Calculated properties

crystal	space group	experimental value	theory	calculated band gap [eV]
verbeekite (palladium diselenide)	-	PdSe2 (layered pentagonal, Pbca): band gap 0.49 eV (300 K, photoconductor spectral response)	hybrid DFT (HSE06)	0.90
orthorhombic BiLaTeO6	P2_12_12_1	-	DFT (r2SCAN)	3.51
rhombohedral Si3B3O9N	R32	-	GW (G0W0 from r2SCAN)	9.29
orthorhombic CdBeAs4	F222	-	r2SCANh	1.68
triclinic Ta9CoO24	P1	-	hybrid DFT (HSE06)	3.72
MgWN2	P63/mmc	-	hybrid DFT (HSE06)	1.59
cubic Pt3Zn2O8	P4_332	-	hybrid DFT (HSE06)	2.48
tetragonal Al5Cu2Mn4CrSi6	P4mm	-	DFT (r2SCAN)	0.00